Computed values

At the HSE level, monoclinic Sr3Ca3Pt3AgAu2 (C2) shows a calculated band gap of 0.00 eV.
According to GGA-PBEsol, ZnHfO3 (R3c) (on the lattice of ZnTiO3) has a calculated band gap of 4.12 eV.
According to r²SCAN, hexagonal Ru7Ir (P-6m2) has a calculated band gap of 0.00 eV.
At the r²SCAN level, 3R-copper aluminum oxide shows a calculated band gap of 2.24 eV.
According to GGA-PBEsol, orthorhombic Cu3ScS4 (Cmmm) has a calculated band gap of 0.00 eV.
According to AM05, tetragonal GePb2C2Sn (I-4m2) has a calculated band gap of 0.00 eV.
At the SCAN+rVV10 level, trigonal Rb2InScS4 (P-3m1) shows a calculated band gap of 2.35 eV.
According to HSE, rhombohedral AcRhH6 (R-3m) (biaxial ε∥ = -3%, (0001) plane) has a calculated band gap of 3.05 eV.
At the HSE level, Rb3AgBr2 (I4/mmm) (on the lattice of Cs3AgBr2) shows a calculated band gap of 2.08 eV.
According to r²SCAN, tetragonal MgZr2Rh (P4mm) (+0.5% uniaxial deformation along [110]) has a calculated band gap of 0.00 eV.
At the DFT-LDA level, Ca2InSbO6 (C2/m) (+1.6% biaxial strain in the (100) plane) shows a calculated band gap of 2.09 eV. Measurements on unstrained Ca2InSbO6 (P21/c) find a band gap of 4.5 eV (powder, diffuse reflectance).
At the HSEsol level, tetragonal Ca2ScAg3 (P4/mmm) shows a calculated band gap of 0.00 eV.
According to GLLB-SC, trigonal AlB2N3 (P3m1) (+2% biaxial (11-20) strain at constant perpendicular cell length) has a calculated band gap of 5.22 eV.
According to r²SCANh, triclinic Ag4Sn2SeS3Te2 (P1) has a calculated band gap of 1.10 eV.
According to HSE, monoclinic NaICl2 (C2/c) has a calculated band gap of 2.78 eV.
According to LAK, hexagonal VTaCB (P-6m2) (at the lattice parameters of VTaCN) has a calculated band gap of 0.00 eV.
According to HSE, rhombohedral Ba2AuO2Cl (R-3m) (biaxial ε∥ = +2%, (11-20) plane) has a calculated band gap of 3.58 eV.
At the HSE level, rhombohedral Mg2Ni3In (R-3m) shows a calculated band gap of 0.00 eV.
According to DD-RSH-CAM, tetragonal AuAlI4 (I-4) has a calculated band gap of 4.42 eV.
At the HSE level, RuCoAl (Cmcm) (+1.6% biaxial strain in the (001) plane, other dimensions held) shows a calculated band gap of 0.00 eV.
According to vdW-DF-cx, rhombohedral Cd5S2Se3 (R3m) (biaxial ε∥ = +1%, (0001) plane) has a calculated band gap of 0.47 eV.
According to mTASK, zircon lutetium orthovanadate (uniaxial strain ∥ [110]: +2%, transverse dimensions constant) has a calculated band gap of 4.09 eV. Experimentally, unstrained LuVO4 (I41/amd) has a band gap of 3.8 eV (single crystal).
At the mBEEF level, marcasite iron ditelluride (Pnnm) shows a calculated band gap of 0.62 eV. As measured, it has a band gap of 0.92 eV (marcasite, polycrystal, thermal gap, from data above 600 K).
At the M11 level, trigonal SrCa2S3 (P-3m1) (at the lattice parameters of SrCa2Se3) shows a calculated band gap of 8.04 eV.